Calculated properties

| Formula | Space group | System | observed | Theory | Remark | Result |
|---|---|---|---|---|---|---|
| Zn2SSe | P3m1 | - | - | HSE06@PBE | - | calculated band gap E<sub>g</sub> 2.39 eV |
| HfZrTiN<sub>3</sub> | #156 | -0.8% equibiaxial strain in (0001) | - | WC | - | calculated band gap E<sub>g</sub> 0.00 eV |
| Heusler MnRu2Si | Fm-3m | - | a = 5.887 Å (L21, 298 K) | PBEsol | - | D<sub>calc</sub> 9.434 g/cm³; average nearest-neighbor distance ⟨d<sub>NN</sub>⟩ 2.536 Å; unit-cell edge length a 5.856 Å; average of the 8 shortest interatomic distances from the Mn site 2.536 Å |
| TiTa5C6 | P-3m1 | - | - | PET-OMAD-S (machine-learned potential) | without LO-TO splitting | highest Γ-point phonon frequency 702 cm-1 |
| Cd<sub>5</sub>Ga<sub>3</sub> | #47 | - | - | PBEsol | - | volume 20.1 Å3/atom |
| In<sub>2</sub>NP | #26 | uniaxial strain ε = -2% along [100] | - | PBEsol | - | maximum distance from In to its first-shell neighbors 2.205 Å; average strain perpendicular to the loading direction 0.581 % |
| L10 FeNi | #123 | pressurized to 1.5 GPa | FeNi (P4/mmm) at ambient pressure: volume 11.49 Å³/atom (diffraction) | PET-OMat-S (machine-learned potential) | - | volume 11.1 Å3/atom |
| ZrTe<sub>5</sub> | #63 | uniaxial strain ε = +2% along [100] | - | PBE+D3(BJ) | - | energy relative to the unstrained structure 2.995 meV atom⁻¹; uniaxial normal stress (compression negative) 1.467 GPa |
| YSc<sub>2</sub>Al<sub>2</sub>N<sub>5</sub> | #160 | - | - | PBEsol | - | volume 10.7 Å3/atom |
| ordered Sn<sub>0.25</sub>Ge<sub>0.625</sub>Si<sub>0.125</sub> | #39 | - | - | PBEsol | - | ΔE relative to the I-4 configuration 6.455 meV atom⁻¹ |
| TaOsAgZn | #99 | pressurized to 8 GPa | - | WC | - | density of electronic states g(E) within roughly 0.2 eV on either side of the Fermi level 0.521 states/eV per atom; average Fermi velocity 3.892 10⁵ m/s |
| Ag2Se | Cmce | - | - | TPSS | - | density of electronic states g(E) within roughly 0.2 eV on either side of the Fermi level 0.063 states/eV per atom |
| HfSiC<sub>2</sub> | #156 | - | - | PET-OMAD-S (machine-learned potential) | - | second-order elastic constant C<sub>44</sub> 21.30 GPa; ν<sub>VRH</sub> 0.352 |
| Sn<sub>3</sub>SSe<sub>2</sub> | #164 | pressurized to 3 GPa | - | MACE-MPA-0 (machine-learned potential) | - | lowest optical-branch frequency at the BZ center (negative for an imaginary mode) 61.94 cm-1 |
| RuCuAl<sub>2</sub> | #67 | uniaxial strain ε = +1.2% along [100] | - | r2SCAN | - | maximum distance from Cu to its first-shell neighbors 2.884 Å; average strain perpendicular to the loading direction -0.256 % |
| YNbO<sub>4</sub> | #115 | - | YNbO4 (C2/c): band gap 4.4 eV (transmittance) | HSE06 | - | calculated band gap E<sub>g</sub> 3.11 eV |
| Nb<sub>6</sub>Co<sub>7</sub> mu phase | - | +2% equibiaxial strain in (0001) | - | PBEsol | - | volume 13.5 Å3/atom |
| Li<sub>5</sub>PS<sub>4</sub>Cl<sub>2</sub> | #38 | uniaxial strain ε = +1.5% along [010] | - | PBE | - | volume 19.0 Å3/atom |
| ordered Mg<sub>0.5</sub>Zn<sub>0.5</sub>SnO<sub>3</sub> | #146 | - | - | SevenNet-0 (machine-learned potential) | - | shear modulus (VRH average) 51.07 GPa; aggregate Young's modulus Y (VRH) 136.9 GPa; second-order elastic constant C<sub>11</sub> 254.8 GPa; second-order elastic constant C<sub>12</sub> 124.8 GPa; second-order elastic constant C<sub>13</sub> 89.01 GPa; second-order elastic constant C<sub>33</sub> 194.2 GPa |
| Sc2AgCu | P4mm | - | - | PET-MAD-S 1.6 (machine-learned potential) | - | volume 19.0 Å3/atom |
| W | Fm-3m | - | W (Im-3m): volume 15.85 Å³/atom (298 K, diffraction) | r2SCAN | - | volume 16.3 Å3/atom |
| zinc-blende SnC | - | - | - | PET-OMat-S (machine-learned potential) | - | bulk modulus B 119 GPa |
| La2IrIn8 | P4/mmm | - | - | r²SCAN+rVV10 | - | calculated band gap E<sub>g</sub> 0.00 eV |
| Fe3Co2Pt | P-3m1 | +1.12% shear strain between [11-20] and [0001] | - | PBEsol | - | average nearest-neighbor distance ⟨d<sub>NN</sub>⟩ 2.431 Å; shortest center-to-vertex distance in the Co coordination polyhedron 2.394 Å; maximum distance from Co to its first-shell neighbors 3.005 Å |